Relaxed structures from a DFT study of K on Si's site in ZrSiO4 (I41/amd)

They can include metastable forms and reference structures, such as a clean host or a free molecule. Learned potentials proposed many of the starting structures, and made any amorphous part.

A periodic cell (KO64Si15Zr16, charge +1), relaxed in r2SCAN with forces of up to 0.35 eV/Å left:
96
Lattice="6.6226 -6.6226 5.988 6.6226 6.6226 5.988 -6.6226 -6.6226 5.988" pbc="T T T"
O 1.279 0.771 1.905
O 1.217 -1.728 2.678
O -1.226 -1.63 2.664
Si -0.007 -1.672 3.737
Zr 3.366 1.659 3.736
O 3.342 -2.88 4.2
O 3.33 -0.442 4.167
O -0.038 -2.894 4.811
O 0.034 -0.489 4.838
Zr -0.011 -4.956 5.27
Si 3.33 -1.652 5.253
O -4.558 -4.947 5.64
O -2.111 -4.938 5.634
O 2.063 1.678 5.569
O 4.623 -4.956 5.725
O 2.132 -4.946 5.675
O 4.521 1.675 5.659
O 2.111 -1.671 6.324
O 4.568 -1.634 6.322
Si -3.319 -4.975 6.726
Zr -0.006 -1.66 6.709
Zr 6.634 -1.318 6.706
Si 3.253 1.678 6.688
Si 3.344 -4.969 6.759
Zr 6.616 4.976 6.756
O 6.635 -6.058 7.136
O 0.005 -3.757 7.147
O 6.626 0.583 7.144
O 0 -6.202 7.186
O 6.602 2.952 7.163
O -3.065 -6.183 7.801
O 3.282 -6.193 7.812
O -3.379 -3.75 7.799
O 3.421 -3.73 7.815
O 3.267 0.454 7.769
O 3.279 2.889 7.778
K 6.14 -3.844 7.854
Zr -3.302 -8.269 8.25
Zr 3.3 -8.256 8.247
Si 0.017 -4.966 8.234
Zr 3.271 -1.629 8.242
Si 6.612 1.775 8.262
O -1.238 -1.675 8.649
O 1.203 -1.653 8.646
O 7.79 -1.652 8.597
O 5.403 -1.527 8.637
O -1.219 -8.36 8.704
O 1.208 -8.344 8.697
O 7.868 -5.143 9.176
O -1.198 -4.9 9.314
O 1.221 -4.928 9.307
O 5.381 1.684 9.293
O 7.819 1.695 9.331
O 5.28 -5.114 9.54
Si -0.017 -1.666 9.703
Si 6.614 -1.597 9.736
Zr 3.315 1.678 9.697
Zr 9.902 1.673 9.748
Si -0.002 -8.327 9.776
Zr 3.354 -4.978 9.809
O 9.918 -2.856 10.142
O 3.304 -9.506 10.154
O 3.248 -7.075 10.176
O 3.299 -2.838 10.16
O 3.302 -0.405 10.153
O 9.921 -0.421 10.168
O 6.619 -2.885 10.707
O -0.008 -7.023 10.773
O 0.001 -2.84 10.813
O -0.026 -0.443 10.773
O 6.642 -0.413 10.822
Zr 0.028 -11.667 11.031
O 0.001 -9.496 10.951
Zr 6.482 -5.024 11.136
Si 3.288 -8.292 11.233
Zr -0.002 -4.879 11.18
Si 3.311 -1.625 11.235
Si 9.923 -1.646 11.233
O 2.039 -4.942 11.689
O 4.483 -4.96 11.793
O 2.055 -8.284 12.302
O 4.5 -8.282 12.312
O 4.538 -1.672 12.301
O 8.704 -1.66 12.307
O 2.087 -1.571 12.309
O 11.157 -1.626 12.292
Zr 6.62 -1.68 12.74
Si 3.232 -4.954 12.786
O 6.592 -6.215 13.123
O 6.607 -3.744 13.095
O 3.209 -6.186 13.842
O 3.234 -3.732 13.85
Si 6.591 -4.968 14.136
Zr 3.314 -8.274 14.223
O 5.387 -4.963 15.244
O 7.814 -4.964 15.226

A periodic cell (KO64Si15Zr16, charge +2, atomic moments summing to 0.9 μB), relaxed in r2SCAN with forces of up to 0.37 eV/Å left:
96
Lattice="6.6226 -6.6226 5.988 6.6226 6.6226 5.988 -6.6226 -6.6226 5.988" pbc="T T T"
O 1.066 0.554 2.294
O 1.215 -1.817 2.665
O -1.215 -1.643 2.66
Si 0.001 -1.689 3.738
Zr 3.421 1.67 3.739
O 3.36 -2.883 4.2
O 3.291 -0.434 4.153
O -0.052 -2.89 4.828
O 0.094 -0.464 4.795
Si 3.329 -1.647 5.246
Zr -0.004 -4.959 5.269
O 2.074 1.673 5.541
O -2.12 -4.947 5.624
O 4.53 1.663 5.646
O 2.141 -4.951 5.662
O 4.651 -4.978 5.75
O -4.613 -4.929 5.73
O 2.115 -1.675 6.325
O 4.569 -1.62 6.31
Si -3.307 -4.952 6.722
Zr 0.003 -1.654 6.708
Zr 6.648 -1.33 6.703
Si 3.254 1.674 6.674
Zr 6.611 4.904 6.748
Si 3.341 -4.98 6.753
O 6.647 0.567 7.143
O 6.59 2.915 7.143
O 0.006 -6.19 7.172
O 0.012 -3.747 7.151
O 6.705 -6.094 7.295
K 5.982 -3.804 7.745
O -3.197 -6.17 7.799
O 3.295 -6.197 7.813
O -3.307 -3.741 7.809
O 3.397 -3.736 7.808
O 3.265 0.458 7.764
O 3.282 2.884 7.767
Zr -3.296 -8.286 8.246
Zr 3.298 -8.261 8.238
Si 0.04 -4.961 8.224
Zr 3.27 -1.62 8.243
Si 6.615 1.752 8.261
O 7.79 -1.679 8.59
O 5.398 -1.522 8.64
O -1.218 -8.327 8.695
O 1.209 -8.338 8.687
O -1.234 -1.638 8.658
O 1.202 -1.626 8.655
O 7.821 -4.91 8.986
O -1.184 -4.927 9.304
O 1.232 -4.932 9.306
O 5.385 1.678 9.289
O 7.822 1.704 9.33
O 5.316 -5.105 9.541
Si -0.015 -1.642 9.717
Si 6.615 -1.606 9.729
Zr 3.33 1.677 9.679
Zr 9.903 1.668 9.749
Si 0 -8.316 9.764
Zr 3.363 -4.978 9.797
O 9.92 -2.861 10.142
O 3.303 -9.514 10.154
O 3.262 -7.077 10.168
O 3.306 -2.834 10.154
O 3.279 -0.39 10.16
O 9.925 -0.422 10.165
O 6.621 -2.884 10.716
O 0.009 -7.023 10.773
O -0.006 -2.847 10.798
O -0.01 -0.433 10.819
O 6.65 -0.412 10.81
O -0.002 -9.491 10.93
Zr 0.035 -11.64 11
Si 3.3 -8.292 11.227
Zr 6.475 -4.991 11.169
Zr 0.019 -4.894 11.172
Si 3.305 -1.621 11.231
Si 9.924 -1.647 11.232
O 2.047 -4.938 11.683
O 4.48 -4.96 11.786
O 2.07 -8.288 12.3
O 4.514 -8.263 12.306
O 4.53 -1.654 12.303
O 8.707 -1.655 12.305
O 2.081 -1.601 12.31
O 11.162 -1.637 12.289
Zr 6.626 -1.663 12.726
Si 3.233 -4.957 12.784
O 6.599 -6.201 13.111
O 6.603 -3.733 13.1
O 3.209 -6.183 13.841
O 3.248 -3.74 13.85
Si 6.598 -4.961 14.132
Zr 3.315 -8.267 14.225
O 5.398 -4.966 15.241
O 7.818 -4.96 15.229

A periodic cell (KO168Si41Zr42, charge -3), relaxed in r2SCAN:
252
Lattice="-13.2452 0 5.988 -6.6226 -13.2452 0 3.3113 3.3113 14.9701" pbc="T T T"
O -4.532 -8.311 0.319
Si -3.32 -4.965 0.749
O -6.612 -12.801 0.973
O -9.941 -12.81 1.827
O -3.318 -6.191 1.815
O -3.318 -3.746 1.821
K -5.836 -10.811 2.241
Si -6.632 -4.954 2.23
Zr -3.287 -1.632 2.239
O -5.428 -8.273 2.62
O -7.877 -8.24 2.675
O -1.223 -1.66 2.658
O -5.396 -1.646 2.665
O -12.034 -11.578 3.33
O -7.846 -4.957 3.313
O -5.409 -4.967 3.302
O -7.837 -11.577 3.515
Si -6.638 -8.256 3.714
Zr -9.943 -4.968 3.742
Zr -3.315 -4.97 3.731
Si -6.612 -1.652 3.738
Zr -9.738 -11.592 3.767
O -9.943 -9.485 4.158
O -3.327 -7.062 4.167
O -9.949 -7.045 4.179
O -9.935 -2.873 4.161
O -3.313 -2.894 4.171
O -3.304 -0.46 4.176
O -13.252 -9.482 4.818
O -6.552 -9.49 4.774
O -13.243 -7.044 4.82
O -6.621 -7.047 4.8
O -6.613 -2.878 4.802
O -6.626 -0.442 4.817
O -0.17 -0.554 4.909
Zr -6.597 -11.68 5.179
Zr -13.212 -11.585 5.219
Si -9.938 -8.28 5.232
Zr -6.626 -4.97 5.227
Si -9.938 -1.659 5.243
Si -3.315 -1.672 5.242
Zr -13.249 -4.928 5.266
O -15.316 -11.584 5.669
O -11.173 -11.583 5.7
O -17.763 -11.515 5.705
O -11.149 -4.966 5.663
O -8.713 -4.962 5.663
O -4.535 -4.974 5.654
O -2.091 -4.976 5.658
O -8.716 -11.622 5.776
O -15.343 -8.287 6.309
O -11.153 -8.283 6.316
O -8.715 -8.286 6.302
O -4.52 -8.267 6.339
O -11.144 -1.664 6.316
O -8.705 -1.677 6.297
O -4.543 -1.662 6.308
O -2.123 -1.71 6.347
Zr -13.249 -8.282 6.731
Zr -6.617 -8.317 6.71
Si -9.933 -4.964 6.735
Si -3.315 -4.972 6.72
Zr -6.63 -1.653 6.732
Zr -13.249 -1.454 6.709
Si -16.521 -11.602 6.758
Si -9.964 -11.596 6.768
O -6.635 -6.201 7.146
O -13.245 -3.752 7.15
O -6.623 -3.76 7.146
O -13.247 -10.368 7.175
O -6.654 -10.35 7.178
O -13.251 -6.203 7.166
O -6.617 0.429 7.169
O 0.026 0.408 7.186
O -9.959 -10.371 7.841
O -9.934 -6.193 7.798
O -3.307 -6.186 7.796
O -9.93 -3.753 7.814
O -3.329 -3.754 7.795
O -9.893 0.402 7.798
O -3.351 0.429 7.843
O -16.545 -10.395 7.856
Si -13.239 -11.596 8.241
Si -6.614 -11.587 8.214
Zr -16.568 -8.29 8.232
Zr -9.931 -8.288 8.229
Si -13.249 -4.958 8.216
Si -6.633 -4.982 8.215
Zr -3.319 -1.65 8.23
Zr -9.948 -1.644 8.243
Zr -3.311 -8.269 8.263
O -7.83 -1.692 8.632
O -14.472 -8.285 8.658
O -12.026 -8.284 8.66
O -7.85 -8.271 8.653
O -5.402 -8.274 8.662
O -5.403 -1.653 8.656
O -1.221 -1.671 8.662
O -12.004 -1.636 8.708
O -14.426 -11.614 9.338
O -12.006 -11.591 9.307
O -14.47 -4.986 9.294
O -12.03 -4.994 9.295
O -7.848 -4.976 9.294
O -5.411 -4.978 9.28
O -1.212 1.641 9.299
O 1.233 1.677 9.287
Si -13.25 -8.289 9.725
Si -6.63 -8.276 9.722
Zr -9.944 -4.979 9.722
Zr -3.312 -4.951 9.688
Si -13.261 -1.666 9.729
Si -6.628 -1.662 9.72
Si 0.005 -1.659 9.724
Zr -3.302 1.657 9.734
O -18.413 -12.211 9.798
Zr -16.569 -11.665 9.895
O -9.943 -7.065 10.148
O -3.33 -2.852 10.127
O -16.589 -9.497 10.16
O -9.932 -9.499 10.165
O -3.293 -7.037 10.16
O -9.94 -2.925 10.18
O -9.714 -0.514 10.184
O -3.308 -0.426 10.16
O -13.242 -9.504 10.802
O -6.637 -9.498 10.79
O -13.253 -7.072 10.797
O -6.64 -7.054 10.79
O -13.238 -2.928 10.77
O -6.63 -2.882 10.784
O -6.62 -0.451 10.805
O 0.003 -0.439 10.792
Si -16.567 -8.284 11.231
Si -9.943 -8.276 11.228
Zr -13.246 -4.977 11.206
Zr -6.625 -4.972 11.207
Si -9.899 -1.704 11.246
Si -3.312 -1.648 11.221
Zr -6.607 1.648 11.218
Zr 0.002 1.652 11.203
Si -3.308 -8.253 11.252
O -2.072 -4.823 11.539
O -11.159 -4.99 11.646
O -4.528 -4.911 11.59
O -2.092 1.649 11.645
O 2.084 1.608 11.617
O -15.283 -11.606 11.728
O -8.72 -4.99 11.65
O -4.526 1.66 11.655
O -17.734 -11.402 11.868
O -15.336 -8.286 12.294
O -11.166 -8.278 12.295
O -8.729 -8.266 12.301
O -4.559 -8.229 12.277
O -8.705 -1.715 12.346
O -11.144 -1.636 12.287
O -4.534 -1.643 12.288
O -2.087 -1.648 12.284
Si -3.274 -4.89 12.62
Zr -13.253 -8.289 12.724
Zr -6.636 -8.293 12.724
Si -9.943 -4.975 12.72
Zr -13.259 -1.668 12.715
Zr -6.619 -1.654 12.723
Zr 0.003 -1.657 12.722
Si -3.305 1.663 12.722
Si -16.485 -11.548 12.822
O -6.671 -10.402 13.1
O -13.232 -6.201 13.138
O -13.229 -3.763 13.131
O -6.683 -3.74 13.097
O -0.003 0.422 13.142
O -13.225 -10.371 13.16
O -6.606 -6.176 13.153
O -6.599 0.431 13.159
O -3.129 -6.136 13.58
O -3.328 -3.689 13.716
O -9.932 -10.36 13.788
O -9.955 -6.191 13.793
O -9.955 -3.752 13.789
O -9.878 0.441 13.849
O -3.309 0.444 13.792
O -16.412 -10.345 13.901
Zr -9.94 -8.273 14.233
Si -13.235 -4.978 14.202
Si -6.671 -4.933 14.197
Zr -9.934 -1.656 14.234
Zr -3.314 -1.634 14.225
Si -6.602 1.653 14.228
Si -0.01 1.652 14.205
Zr -3.399 -8.248 14.278
O -5.521 -8.447 14.546
O -14.463 -8.266 14.649
O -12.032 -8.279 14.648
O -12.02 -1.67 14.645
O -5.412 -1.652 14.64
O -1.225 -1.645 14.643
O -7.893 -8.266 14.669
O -7.842 -1.661 14.659
O -14.463 -4.971 15.251
O -12.027 -4.971 15.287
O -7.89 -4.972 15.266
O -5.48 -4.747 15.258
O -7.81 1.644 15.311
O -5.382 1.662 15.296
O -1.231 1.659 15.278
O 1.199 1.662 15.276
Zr -3.388 -4.977 15.549
O -3.93 -6.821 15.65
Si -13.247 -8.276 15.725
Si -6.633 -8.292 15.715
Zr -9.94 -4.973 15.722
Si -6.622 -1.655 15.726
Zr -9.919 1.66 15.744
Zr -3.3 1.677 15.722
O -9.936 -2.881 16.145
O -3.336 -2.829 16.105
O -9.936 -0.449 16.148
O -16.571 -9.481 16.176
O -9.95 -9.487 16.15
O -9.962 -7.052 16.151
O -3.318 -0.401 16.151
O -6.604 -7.035 16.735
O -13.243 -9.498 16.79
O -13.25 -7.049 16.783
O -13.228 -2.875 16.785
O -6.653 -2.858 16.813
O -6.604 -0.428 16.788
Si -9.932 -8.27 17.236
Zr -13.237 -4.964 17.197
Zr -6.612 -4.978 17.203
Si -9.937 -1.664 17.223
Zr -6.617 1.662 17.221
O -8.716 -4.957 17.638
O -11.151 -4.948 17.643
O -8.713 1.62 17.616
O -4.527 1.665 17.644
O -15.316 -8.286 18.275
O -11.175 -8.274 18.286
O -11.161 -1.667 18.285
O -8.717 -1.655 18.29
Zr -13.272 -8.269 18.741
Si -9.929 -4.95 18.717
Si -9.943 1.625 18.684
O -13.233 -6.169 19.108
O -13.26 -3.743 19.141
O -6.63 2.877 19.145
O -9.965 2.879 19.667
O -9.936 0.417 19.752
Si -13.253 -4.973 20.205
O -12.039 -1.667 20.633

A periodic cell (KO168Si41Zr42, charge +1), relaxed in r2SCAN with forces of up to 0.23 eV/Å left:
252
Lattice="-13.2452 0 5.988 -6.6226 -13.2452 0 3.3113 3.3113 14.9701" pbc="T T T"
O -4.549 -8.247 0.311
Si -3.318 -4.948 0.745
O -6.601 -12.737 1.162
O -9.94 -12.812 1.819
O -3.339 -6.178 1.809
O -3.304 -3.731 1.818
K -7.086 -10.49 1.857
Si -6.624 -4.819 2.272
Zr -3.318 -1.632 2.26
O -5.444 -8.278 2.599
O -7.829 -8.166 2.643
O -1.219 -1.666 2.662
O -5.414 -1.628 2.672
O -12.029 -11.559 3.328
O -7.849 -4.91 3.316
O -5.401 -4.908 3.318
O -7.955 -11.726 3.55
Si -6.618 -8.223 3.743
Zr -3.306 -4.955 3.744
Zr -9.941 -4.946 3.745
Si -6.631 -1.63 3.748
Zr -9.888 -11.605 3.822
O -3.337 -7.06 4.145
O -9.926 -9.467 4.162
O -9.943 -7.036 4.172
O -9.96 -2.859 4.167
O -3.31 -2.882 4.175
O -3.358 -0.456 4.188
O -6.618 -9.504 4.728
O -13.257 -9.49 4.818
O -13.253 -7.061 4.81
O -6.598 -7.026 4.816
O -6.625 -2.858 4.815
O 0.028 -0.497 4.834
O -6.636 -0.42 4.827
Zr -6.752 -11.65 5.162
Zr -13.248 -11.582 5.237
Si -9.932 -8.261 5.245
Zr -13.25 -4.996 5.235
Si -9.941 -1.639 5.238
Zr -6.619 -4.941 5.262
Si -3.326 -1.67 5.256
O -17.802 -11.578 5.646
O -15.356 -11.546 5.625
O -11.193 -11.575 5.707
O -11.16 -4.959 5.665
O -8.717 -4.958 5.661
O -4.53 -4.96 5.666
O -2.096 -4.974 5.664
O -8.755 -11.573 5.806
O -15.349 -8.277 6.319
O -11.154 -8.268 6.315
O -8.71 -8.267 6.312
O -4.539 -8.277 6.293
O -8.719 -1.68 6.303
O -4.543 -1.675 6.33
O -2.106 -1.653 6.327
O -11.164 -1.603 6.315
Si -16.555 -11.596 6.724
Zr -13.238 -8.287 6.736
Zr -6.623 -8.292 6.734
Si -9.935 -4.961 6.735
Si -3.312 -4.965 6.742
Zr -6.628 -1.649 6.748
Si -10.004 -11.579 6.806
Zr -13.252 -1.734 6.756
O -6.636 -10.358 7.143
O -13.258 -10.366 7.17
O -13.249 -6.203 7.157
O -6.619 -6.187 7.171
O -13.258 -3.782 7.155
O -6.616 -3.751 7.168
O -6.633 0.437 7.176
O -0.02 0.426 7.157
O -16.615 -10.369 7.79
O -9.935 -6.179 7.808
O -3.315 -6.188 7.807
O -3.311 -3.754 7.826
O -9.936 -3.74 7.804
O -9.683 0.44 7.788
O -18.594 -12.505 7.891
O -10.001 -10.353 7.864
O -3.378 0.436 7.857
Si -13.24 -11.586 8.241
Si -6.645 -11.583 8.207
Zr -16.538 -8.271 8.224
Zr -9.934 -8.266 8.247
Zr -3.314 -8.283 8.194
Si -13.246 -4.995 8.241
Si -6.617 -4.97 8.245
Zr -9.923 -1.652 8.232
Zr -3.316 -1.656 8.245
O -5.404 -8.276 8.65
O -14.466 -8.279 8.661
O -12.028 -8.27 8.66
O -7.844 -8.272 8.659
O -12.036 -1.766 8.652
O -7.839 -1.683 8.664
O -5.403 -1.661 8.673
O -1.229 -1.658 8.667
O -18.625 -11.784 9.173
O -14.444 -11.552 9.331
O -12.031 -11.588 9.324
O -14.471 -4.989 9.302
O -12.026 -4.979 9.306
O -7.837 -4.963 9.316
O -5.399 -4.964 9.327
O -1.234 1.665 9.296
O 1.199 1.663 9.289
Zr -16.506 -11.596 9.718
Zr -9.942 -11.58 9.75
Si -13.242 -8.276 9.734
Si -6.621 -8.273 9.725
Zr -9.932 -4.96 9.726
Zr -3.312 -4.973 9.746
Si -13.249 -1.694 9.73
Si -6.623 -1.66 9.74
Si -0.005 -1.653 9.73
O -16.57 -9.489 10.122
O -3.313 -7.065 10.124
O -9.939 -0.448 10.134
O -9.927 -9.481 10.176
O -9.929 -7.044 10.158
O -9.923 -2.88 10.154
O -3.315 -2.888 10.185
O -3.31 -0.434 10.166
O -13.238 -9.491 10.809
O -6.624 -9.489 10.804
O -13.246 -7.058 10.806
O -6.618 -7.059 10.809
O -13.277 -2.91 10.806
O -6.611 -2.874 10.822
O -6.636 -0.434 10.805
O -0.001 -0.431 10.802
Zr -13.248 -11.582 11.236
Si -16.566 -8.278 11.208
Si -9.932 -8.257 11.236
Si -3.313 -8.295 11.16
Zr -13.247 -4.972 11.24
Zr -6.614 -4.965 11.24
Si -9.939 -1.658 11.221
Si -3.313 -1.65 11.23
Zr -0.001 1.661 11.207
O -17.809 -11.577 11.549
O -15.359 -11.591 11.642
O 2.086 1.629 11.631
O -11.149 -4.96 11.654
O -8.701 -4.963 11.659
O -4.525 -5.029 11.707
O -2.094 -5.026 11.701
O -4.53 1.685 11.659
O -2.083 1.686 11.657
O -15.343 -8.277 12.278
O -11.146 -8.251 12.312
O -8.706 -8.25 12.308
O -4.518 -8.298 12.259
O -11.154 -1.677 12.297
O -8.718 -1.647 12.295
O -4.529 -1.622 12.308
O -2.095 -1.623 12.306
Si -16.623 -11.587 12.67
Zr -13.243 -8.273 12.72
Zr -6.634 -8.269 12.716
Si -9.928 -4.953 12.721
Zr -13.252 -1.66 12.727
Zr -6.632 -1.647 12.726
Zr 0.004 -1.641 12.72
Si -3.306 1.713 12.718
Si -3.307 -5.018 12.781
O -13.249 -10.362 13.144
O -6.618 0.444 13.148
O 0.004 0.453 13.148
O -6.597 -10.346 13.153
O -13.252 -6.187 13.159
O -6.598 -6.192 13.17
O -13.254 -3.751 13.158
O -6.608 -3.744 13.164
O -16.602 -10.373 13.753
O -9.922 -10.321 13.794
O -9.922 -6.167 13.801
O -9.923 -3.738 13.798
O -3.303 -3.708 13.777
O -9.988 0.441 13.757
O -3.309 0.494 13.79
O -3.298 -6.196 13.948
Zr -3.271 -8.399 14.029
Zr -9.921 -8.24 14.23
Si -13.253 -4.966 14.23
Si -6.6 -4.965 14.234
Zr -9.943 -1.649 14.208
Zr -3.312 -1.54 14.18
Si -6.628 1.666 14.218
Si 0.009 1.674 14.221
O -14.466 -8.281 14.634
O -12.017 -8.266 14.645
O -7.784 -8.255 14.645
O -12.028 -1.659 14.649
O -7.84 -1.643 14.641
O -1.231 -1.623 14.643
O -5.291 -8.266 14.706
O -5.393 -1.636 14.651
O -14.468 -4.965 15.313
O -12.027 -4.961 15.297
O -7.816 -4.967 15.311
O -5.359 -4.953 15.297
O -7.855 1.658 15.278
O -5.406 1.679 15.29
O -1.213 1.676 15.29
O 1.237 1.677 15.29
Si -13.245 -8.271 15.706
Si -6.577 -8.28 15.732
Zr -9.937 -4.948 15.71
Zr -3.292 -4.625 15.689
Si -6.623 -1.64 15.716
Zr -9.953 1.647 15.674
Zr -3.309 1.729 15.719
O -16.562 -9.517 16.098
O -9.918 -9.454 16.138
O -9.916 -7.031 16.139
O -9.929 -2.871 16.139
O -3.299 -2.71 16.127
O -9.935 -0.434 16.126
O -3.319 -0.332 16.14
O -13.244 -9.49 16.781
O -13.247 -7.054 16.785
O -6.509 -7.039 16.786
O -13.256 -2.868 16.798
O -6.615 -2.861 16.789
O -6.625 -0.421 16.788
Si -9.914 -8.243 17.22
Zr -13.253 -4.958 17.22
Zr -6.652 -4.944 17.233
Si -9.934 -1.65 17.206
Zr -6.631 1.668 17.208
O -11.162 -4.965 17.636
O -8.723 -4.958 17.641
O -8.72 1.64 17.625
O -4.541 1.694 17.646
O -15.338 -8.302 18.23
O -11.155 -8.26 18.267
O -11.153 -1.651 18.28
O -8.716 -1.652 18.281
Zr -13.211 -8.262 18.69
Si -9.946 -4.968 18.71
Si -9.94 1.597 18.684
O -13.252 -6.177 19.137
O -13.248 -3.733 19.139
O -6.634 2.896 19.137
O -9.934 0.407 19.786
O -9.947 2.826 19.757
Si -13.247 -4.955 20.204
O -12.033 -1.654 20.629
